Computed values

LDA predicts that Hg$_{2}$Sn$_{2}$SeTe$_{3}$ (C2/m) has a density of electronic states g(E) within roughly 0.2 eV on either side of the Fermi level of 0.374 states/eV per atom.
PBEsol gives TiRuAl5 (P4/mmm) (-3% biaxial strain in the (001) plane, other dimensions held) a density of electronic states g(E) within roughly 0.2 eV on either side of the Fermi level of 0.371 states/eV per atom, a strain energy per atom of 26.47 meV per atom and a ⟨σ$_{∥}$⟩ (tension positive) of -9.331 GPa.
BEEF-vdW gives orthorhombic Ti$_{3}$Sn (shear strain of +1.12% between the [100] and [010] directions) a density of electronic states g(E) within roughly 0.2 eV on either side of the Fermi level of 0.990 states/eV per atom.
HSE06 gives Y$_{2}$Pt$_{4}$In$_{3}$ (P$\bar{3}$m1) a density of electronic states g(E) within roughly 0.2 eV on either side of the Fermi level of 0.366 states/eV per atom.
r2SCAN+rVV10 predicts that Fe2WCSn (P4/mmm) (-2% biaxial strain in the (001) plane) has a density of electronic states g(E) within roughly 0.2 eV on either side of the Fermi level of 0.525 states/eV per atom, a spin polarisation in the vicinity of the Fermi level of -64.73 %, a maximum atom-resolved spin moment of 2.134 Bohr magnetons, an orbital moment of the most magnetic element of 0.073 Bohr magnetons, a strain energy per atom of 16.14 meV per atom and a ⟨σ$_{∥}$⟩ (tension positive) of -10.15 GPa.
optB86b-vdW predicts that cubic SrNbO$_{3}$ (at 15 GPa) has a density of electronic states g(E) within roughly 0.2 eV on either side of the Fermi level of 0.225 states/eV per atom.
OFR2 gives TaNiGe (P$\bar{6}$2m) a density of electronic states g(E) within roughly 0.2 eV on either side of the Fermi level of 0.732 states/eV per atom and a total-energy difference E − E_Pnma of 83.39 meV per atom.
PBEsol gives Ti$_{4}$InPbN$_{2}$ (P$\bar{6}$m2) ((0001) biaxial strain, ε$_{∥}$ = -3.6%, ε$_{⊥}$ = 0) a density of electronic states g(E) within roughly 0.2 eV on either side of the Fermi level of 0.603 states/eV per atom, a strain energy per atom of 36.54 meV per atom and a ⟨σ$_{∥}$⟩ (tension positive) of -11.21 GPa.
LDA predicts that TiTaFeCo (F$\bar{4}$3m) has a density of electronic states g(E) within roughly 0.2 eV on either side of the Fermi level of 1.158 states/eV per atom, a mean magnitude of the group velocity on the Fermi surface of 2.802 10⁵ m/s, a spin polarisation in the vicinity of the Fermi level of 7.21 %, a modulus of rigidity (Hill average) of 49.52 GPa, a polycrystalline Young's modulus (Hill) of 138.5 GPa and a single-crystal elastic constant C11 of 273.0 GPa.
HSE06 gives SnSTe (P2$_{1}$/m) a density of electronic states g(E) within roughly 0.2 eV on either side of the Fermi level of 0.105 states/eV per atom.
r2SCAN-L predicts that hexagonal close-packed Mo has a density of electronic states g(E) within roughly 0.2 eV on either side of the Fermi level of 1.287 states/eV per atom, a mean magnitude of the group velocity on the Fermi surface of 5.050 10⁵ m/s and a ΔE vs. BCC of 456.1 meV per atom.
v2-sregTM predicts that Sr$_{2}$AgAuBi$_{2}$ (P$\bar{4}$m2) has a density of electronic states g(E) within roughly 0.2 eV on either side of the Fermi level of 0.084 states/eV per atom.
PBEsol predicts that CrNbCN (C2/m) has a density of electronic states g(E) within roughly 0.2 eV on either side of the Fermi level of 0.572 states/eV per atom, a spin polarisation in the vicinity of the Fermi level of 21.21 % and a maximum atom-resolved spin moment of 0.567 Bohr magnetons.
PBEsol+SOC predicts that RhPt$_{2}$Cu$_{4}$Ni (I4/mmm) (-1% equibiaxial strain in (001)) has a density of electronic states g(E) within roughly 0.2 eV on either side of the Fermi level of 1.322 states/eV per atom.
PBEsol predicts that Cr$_{3}$Co (Pm$\bar{3}$n) has a density of electronic states g(E) within roughly 0.2 eV on either side of the Fermi level of 1.359 states/eV per atom, a spin polarisation in the vicinity of the Fermi level of -13.19 % and a maximum atom-resolved spin moment of 0.727 Bohr magnetons.
WC predicts that PtZn$_{7}$Ag (Fmm2) has a density of electronic states g(E) within roughly 0.2 eV on either side of the Fermi level of 0.239 states/eV per atom.
r2SCAN predicts that Fe5Si (P-62m) (+1% biaxial strain in the (0001) plane) has a density of electronic states g(E) within roughly 0.2 eV on either side of the Fermi level of 0.753 states/eV per atom, a spin polarisation in the vicinity of the Fermi level of -58.04 % and a maximum atom-resolved spin moment of 2.707 Bohr magnetons.
r2SCAN+SOC predicts that hcp Ni (P6$_{3}$/mmc) (shear strain of +0.75% between the [0001] and [1$\bar{1}$00] directions) has a density of electronic states g(E) within roughly 0.2 eV on either side of the Fermi level of 1.513 states/eV per atom, a maximum atom-resolved spin moment of 0.718 Bohr magnetons and a maximum absolute site-resolved orbital moment m$_{orb}$ of 0.053 Bohr magnetons. In experiments on unstrained Ni (Fm-3m), the ordered moment is 0.6 μB (for Ni, reduced to saturation at 0 K).
r2SCAN+D3(BJ) gives Nb2ZrSeTe5 (P3m1) (+2.4% biaxial strain in the (0001) plane) a density of electronic states g(E) within roughly 0.2 eV on either side of the Fermi level of 0.657 states/eV per atom and a ⟨σ$_{∥}$⟩ (tension positive) of 2.305 GPa.
vdW-DF2 predicts that Ti$_{2}$PdNi$_{3}$Al$_{2}$ (P3m1) (+2% [1$\bar{1}$00] uniaxial strain, lateral dimensions fixed) has a density of electronic states g(E) within roughly 0.2 eV on either side of the Fermi level of 0.767 states/eV per atom.
HLE17 predicts that fcc Cu (+3% [001] uniaxial strain, lateral dimensions fixed) has a density of electronic states g(E) within roughly 0.2 eV on either side of the Fermi level of 0.255 states/eV per atom and a mean magnitude of the group velocity on the Fermi surface of 13.07 10⁵ m/s.
OFR2 gives Ti2Au2Al3Ga (Fmmm) a density of electronic states g(E) within roughly 0.2 eV on either side of the Fermi level of 0.491 states/eV per atom.
AM05+SOC predicts that Cr$_{2}$AlN (P6$_{3}$/mmc) has a density of electronic states g(E) within roughly 0.2 eV on either side of the Fermi level of 1.140 states/eV per atom, a maximum atom-resolved spin moment of 1.281 Bohr magnetons and a maximum absolute site-resolved orbital moment m$_{orb}$ of 0.005 Bohr magnetons.
LDA+SOC predicts that Sn$_{3}$S (Pmm2) (remark: doubtful: the k-mesh, or the interpolation on it, may be too coarse) has a density of electronic states g(E) within roughly 0.2 eV on either side of the Fermi level of 0.407 states/eV per atom and a mean magnitude of the group velocity on the Fermi surface of 6.932 10⁵ m/s.
vdW-DF-cx gives Re$_{4}$Fe$_{2}$PtCo$_{3}$ (P4mm) (remark: doubtful) a density of electronic states g(E) within roughly 0.2 eV on either side of the Fermi level of 1.240 states/eV per atom, a spin polarisation in the vicinity of the Fermi level of 15.42 % and a maximum atom-resolved spin moment of 1.935 Bohr magnetons.
BLYP gives rock-salt NbC (Fm$\bar{3}$m) a density of electronic states g(E) within roughly 0.2 eV on either side of the Fermi level of 0.400 states/eV per atom and a mean magnitude of the group velocity on the Fermi surface of 7.490 10⁵ m/s.
r2SCAN+rVV10 gives In$_{2}$Al$_{2}$PAs$_{3}$ (Cmmm) a density of electronic states g(E) within roughly 0.2 eV on either side of the Fermi level of 0.445 states/eV per atom.
AM05 predicts that Co2Se3 (P21/m) has a density of electronic states g(E) within roughly 0.2 eV on either side of the Fermi level of 0.760 states/eV per atom.
PBEsol gives YGa4 (P21/m) a density of electronic states g(E) within roughly 0.2 eV on either side of the Fermi level of 0.259 states/eV per atom.
HSE12 predicts that TiAu$_{4}$ (I4/m) (under uniaxial strain of -3% in the [110] direction) has a density of electronic states g(E) within roughly 0.2 eV on either side of the Fermi level of 0.329 states/eV per atom, a strain energy per atom of 3.963 meV per atom and a uniaxial normal stress (compression negative) of -2.680 GPa.
LDA predicts that ScAl$_{2}$C$_{6}$ (P6/mmm) (with the lattice vectors of ScAl$_{2}$B$_{6}$) has a density of electronic states g(E) within roughly 0.2 eV on either side of the Fermi level of 0.381 states/eV per atom.
r2SCAN gives MoIr$_{2}$Co (Cmcm) ((001) biaxial strain, ε$_{∥}$ = +1.5%, ε$_{⊥}$ = 0) a density of electronic states g(E) within roughly 0.2 eV on either side of the Fermi level of 0.888 states/eV per atom, a strain energy per atom of 13.79 meV per atom and a ⟨σ$_{∥}$⟩ (tension positive) of 10.65 GPa.